{"formula": "cubic Cu₄CoNb", "sg": "F4̄3m, #216", "case": "biaxial ε∥ = -3%, (001) plane", "xc": "PBEsol", "remark": "doubtful: the average over energy may be far from the value at the Fermi level itself, and can even change the other way", "density of electronic states g(E) within roughly 0.2 eV on either side of the Fermi level [states/eV per atom]": 0.414}
{"formula": "orthorhombic mercuric selenide (HgSe)", "sg": "Pnma, #62", "xc": "rev-vdW-DF2", "mean atomic volume [Å³ per atom]": 27, "observed": "HgSe (F-43m): volume = 28.15 Å³/atom (diffraction)"}
{"formula": "Ag2SiS3", "sg": "Cmc21", "xc": "PET-MAD-S 1.6 (machine-learned potential)", "ΔHf [eV atom⁻¹]": -0.5}
{"formula": "trigonal Sc₂LuLa₃O₉", "sg": "P3m1, #156", "case": "(0001) in-plane biaxial strain of -3%, no out-of-plane cell relaxation", "xc": "HSE06", "effective mass of electrons [m₀]": 1.59}
{"formula": "tetragonal CaSrSb", "sg": "I4/mmm, #139", "xc": "mBEEF", "calculated band-gap energy [eV]": 0.4}
{"formula": "trigonal Co₄Cu₅Pt", "sg": "P3m1, #156", "xc": "r²SCAN", "density of electronic states g(E) within roughly 0.2 eV on either side of the Fermi level [states/eV per atom]": 0.592, "spin polarization near the Fermi level [%]": -49.21, "maximum site-projected spin moment [μB]": 1.901}
{"formula": "NbW3S7Se", "sg": "P3m1", "case": "+1.5% biaxial strain in the (0001) plane", "xc": "rev-vdW-DF2", "calculated band-gap energy [eV]": 0.0}
{"formula": "rhombohedral CrLi₂NaF₆", "sg": "R3̄, #148", "xc": "PBEsol", "remark": "doubtful", "effective mass of electrons [m₀]": 7.70}